Zn$_{2}$Ti$_{3}$N [P4$_{1}$32] | PET-MAD-S 1.6 (machine-learned potential) | lowest optical phonon at the zone centre (negative if imaginary): 120.1 cm⁻¹
(3 1 1)-oriented tricopper silicide surface [Pm$\bar{3}$m], 9.7 Å film | DFT-PBEsol (remark: doubtful) | density of states within about 0.2 eV of the Fermi level: 0.345 states/eV per atom
Cu$_{5}$Sc [F$\bar{4}$3m], Ta substitutional on Sc, 1 in 4 | DFT-PBEsol | substitution energy: 1.49 eV
ordered In$_{0.25}$Ga$_{0.75}$N [Pmm2], O substitutional on N (next to 2 Ga and 2 In), 1 in 16 | r2SCAN+D4 (remark: doubtful) | substitution energy: -1.51 eV
W$_{4}$NbS$_{8}$Se$_{2}$ [Cm], neutral antisite W on the Se sublattice (site 1 of 2), 30-atom cell, from the pure elements | optB88-vdW (remark: doubtful: it includes the strain energy of another functional's geometry) | formation energy: 4.76 eV
VSiC2 [P3m1] | rMS-RPBEl | density of states within about 0.4 eV of the Fermi level: 0.329 states/eV per atom
GaTi [P$\bar{1}$], neutral Ga interstitial, 32-atom cell, Ti-rich | DFT-HSE06 (remark: doubtful: it includes the strain energy of another functional's geometry) | formation energy: 2.41 eV
PdCo$_{6}$ [P$\bar{3}$m1], Pt substitutional on Co (site 2 of 6), 8.33% Pt | rVV10 | density of states within about 0.4 eV of the Fermi level: 1.101 states/eV per atom | spin polarisation near the Fermi level: -60.58 % | net spin moment of the cell: 19.01 μB | largest spin moment on one atom: 1.917 μB
barium zirconium oxide [I4/mcm], Cr substitutional on Zr, 1 in 8 | DFT-HSE06 (remark: doubtful) | calculated widest gap near the Fermi level: 2.456 eV; vs experimental value: undoped BaZrO3 (perovskite, Pm-3m): band gap = 5.0 eV (powder, optical spectroscopy)
InGaSe2 [Imm2], sheet, 1 layer | HSE06+D3 | calculated band gap: 2.46 eV
Nb$_{3}$TeI$_{7}$ [P3m1], two-dimensional crystal, 3 layers | HSE12s (remark: doubtful: the gap is so narrow that the bands may be crossed or inverted) | calculated band gap: 0.08 eV
Al$_{8}$Sc$_{8}$SO$_{23}$ [P1] | r2SCAN+D3(BJ) | calculated widest gap near the Fermi level: 4.504 eV | calculated gap between filled and empty levels: 4.504 eV
(1 0 0)-oriented ZrHfAs$_{2}$S$_{2}$ surface [Imm2], 5.3 Å film | r2SCAN+SOC | work function: 3.53 eV
W2S3Se [Imm2] | r2SCAN+D3(BJ) | lattice constant a: 3.198 Å | lattice constant b: 25.24 Å | lattice constant c: 5.538 Å
Ba2BiNbO6 [R3] | DD-RSH-CAM | calculated widest gap near the Fermi level: 4.944 eV | calculated gap between filled and empty levels: 4.944 eV; vs experimental value: Ba2BiNbO6 (double perovskite, R-3): band gap = 2.8 eV (film, 300 K, UV-vis-NIR absorption)
CuNiBa$_{6}$ [P$\bar{3}$1c] | DFT-HSE06 | density of states within about 0.4 eV of the Fermi level: 0.784 states/eV per atom
Y$_{2}$MgSe$_{3}$ [I4/mmm] | DFT-r2SCAN | lattice constant a: 3.992 Å | lattice constant c: 17.30 Å | density: 5.288 g/cm³ | mean distance to the nearest neighbour: 2.767 Å | shortest distance between two atoms: 2.696 Å
V$_{2}$Nb$_{4}$TaN$_{7}$ [P$\bar{6}$m2], C substitutional on N (site 2 of 4), 3.57% C | DFT-HSE06 (remark: doubtful) | net spin moment of the cell: 0.500 μB | largest spin moment on one atom: 0.028 μB
HgBeS$_{2}$ [I$\bar{4}$2d], Zn substitutional on Be, 1 in 8 | DFT-r2SCAN | lattice constant a: 5.510 Å | lattice constant c: 10.37 Å | mean distance from the doped site to its 4 nearest neighbours: 2.309 Å | change in volume per atom: 2.034 %
(1 1 0)-oriented Pd$_{2}$Nb surface [I4/mmm], 11.8 Å film | optB88-vdW | calculated band gap: 0.00 eV
SbAt$_{3}$ [R$\bar{3}$], two-dimensional crystal, 1 layer | HSE06+D3(BJ) | calculated smallest direct gap: 2.516 eV | hole mass (harmonic mean over directions): 1.042 m_e
(11$\bar{2}$0)-oriented WTa$_{2}$N$_{3}$ surface [P$\bar{6}$m2], 8.7 Å film | r2SCAN+SOC | density of states within about 0.2 eV of the Fermi level: 0.364 states/eV per atom
Pd$_{7}$Fe [Fm$\bar{3}$m], neutral Pd vacancy (next to 12 Pd), 32-atom cell | N12 | density of states within about 0.4 eV of the Fermi level: 1.353 states/eV per atom | spin polarisation near the Fermi level: -31.22 % | net spin moment of the cell: 20.45 μB | largest spin moment on one atom: 3.171 μB
CaGe$_{2}$As$_{2}$ [R$\bar{3}$m], two-dimensional crystal, 1 layer | r2SCAN+rVV10 | ionization energy: 4.72 eV